rock-salt KBr (space group Fm-3m), +3% uniaxial strain along [111]
functional: G0W0+BSE
binding energy of the lowest direct exciton: 0.815 eV
energy of the lowest bright exciton: 6.485 eV
refractive index at 589 nm with excitons: 1.665
lab value: unstrained KBr (Fm-3m): exciton binding energy 0.7 eV (Frenkel exciton), refractive index 1.539 (at 1701.2 nm, 295.15 K)

AlIn4P4Sb (space group Imm2), at 2 GPa
functional: r2SCAN meta-GGA
remark: doubtful
hole mass (harmonic mean over directions): 0.207 m_e

Pd2GeSi (space group P21), on the lattice of Ni2GeSi
functional: HSE06 hybrid DFT
density of states within about 0.2 eV of the Fermi level: 0.188 states/eV per atom

Nb4VCo5 (space group P4/mmm)
functional: DFT (PBEsol)
volume: 13.1 Å³/atom

C34H42N6NiS4 (space group P-1), at 1.5 GPa
functional: BEEF-vdW
remark: doubtful: the cell isn't fully relaxed
computed smallest direct gap: 0.374 eV

Al2Co4MgMn (space group Pmmm)
functional: PET-OMat-S (machine-learned potential)
bulk modulus: 154 GPa

AuGe4 (space group Ccce), -1.2% biaxial strain in the (010) plane
functional: r2SCAN meta-GGA
volume: 18.9 Å³/atom

EuMgSb (space group I4/mmm)
functional: MACE-MPA-0 (machine-learned potential)
volume: 28.9 Å³/atom

Co4MnNi4 (space group I4/mmm)
functional: MACE-MPA-0 (machine-learned potential)
formation energy: -0.01 eV/atom

Be2HgSe5Zn2 (space group R3m), -1.5% uniaxial strain along [11-20]
functional: r2SCAN meta-GGA
hole mass (harmonic mean over directions): 0.472 m_e
energy relative to the unstrained cell: 1.237 meV/atom
uniaxial stress, positive in tension: -1.188 GPa

CoFePt (space group P63/mmc)
functional: DFT (PBEsol)
volume: 12.5 Å³/atom

C4H24Cl2N8NiO8Te4 (space group P-1)
functional: DFT-LDA
magnetic moment: 0.02 μB/atom

Li2NaO4W (space group I-42m)
functional: LDA+U
computed band gap: 0.00 eV

Ag2GeHgS2Te2 (space group C2)
functional: PET-OMAD-S+D3(BJ) (machine-learned potential)
formation energy: -0.10 eV/atom

In3Pt (space group I4/mmm)
functional: r2SCAN+SOC
formation energy: -0.05 eV/atom

SnSe (space group I4/m), +1.6% biaxial strain in the (001) plane, other dimensions held
functional: HSE06 hybrid DFT
computed band gap: 1.79 eV
lab value: unstrained SnSe (orthorhombic distorted rock salt): band gap 0.9 eV (300 K, indirect)

Ga6AlAsSb6 (space group R3m)
functional: PET-OMAD-S (machine-learned potential)
lowest optical phonon at the zone centre (negative if imaginary): 25.52 cm⁻¹

InNSc2Y (space group P4/mmm), -1.5% biaxial strain in the (100) plane
functional: r2SCAN meta-GGA
density of states within about 0.2 eV of the Fermi level: 0.459 states/eV per atom
energy relative to the unstrained cell: 6.632 meV/atom
mean in-plane stress, positive in tension: -3.638 GPa

Br3F (space group Cmc21)
functional: HSE06+D3
longest distance from Br to its first shell of neighbours: 2.890 Å

Ge3SeTe2 (space group Pmmn), -1.2% uniaxial strain along [100]
functional: PET-OMat-S (machine-learned potential)
energy relative to the unstrained cell: 0.577 meV/atom
uniaxial stress, positive in tension: -0.602 GPa

C3N2TaZr4 (space group R-3m)
functional: r2SCAN meta-GGA
density of states within about 0.2 eV of the Fermi level: 0.218 states/eV per atom

As2HgSn (space group Cm)
functional: HSEsol
computed band gap: 0.00 eV

F4MnRb2 (space group Fmmm)
functional: DFT-LDA
electron effective mass: 0.47 m_e

Ruddlesden-Popper Sr2TiO4 (space group I4/mmm), +1% biaxial strain in the (001) plane
functional: DFT (PBEsol)
strain normal to the (001) plane: -0.651 %

orthorhombic-I ZrO2 (space group Pbca), -1.6% biaxial strain in the (001) plane
functional: PET-OMAD-S (machine-learned potential)
energy relative to the unstrained cell: 6.210 meV/atom
mean in-plane stress, positive in tension: -5.577 GPa

NdSbSc (space group I4/mmm)
functional: DFT (PBEsol)
density of states within about 0.2 eV of the Fermi level: 2.453 states/eV per atom
spin polarisation near the Fermi level: 78.79 %
largest spin moment on one atom: 3.607 μB

LiCN (space group Pnma)
functional: PET-MAD-S 1.6 (machine-learned potential)
volume: 17.6 Å³/atom
lab value: volume 17.69 Å³/atom (diffraction)

Eu2Zn6Ge3 (space group P-62m)
functional: PBE+U
volume: 20.1 Å³/atom

Ir7Al (space group I4/mmm)
functional: HSE06 hybrid DFT
density of states within about 0.2 eV of the Fermi level: 0.527 states/eV per atom

NiSi (space group Pmmn), +3.6% shear strain between [100] and [001]
functional: r2SCAN meta-GGA
density of states within about 0.2 eV of the Fermi level: 0.262 states/eV per atom
mean Fermi velocity: 6.125 10⁵ m/s
energy relative to the unstrained cell: 5.827 meV/atom
shear stress: 4.551 GPa

CuAl (space group P-6m2)
functional: PET-OMat-S (machine-learned potential)
formation energy: -0.05 eV/atom
lab value: CuAl (C2/m): formation enthalpy -9.5 kcal/mol (298 K)

Ge7C (space group P-43m), +1.6% biaxial strain in the (111) plane
functional: DFT (PBEsol)
computed band gap: 0.00 eV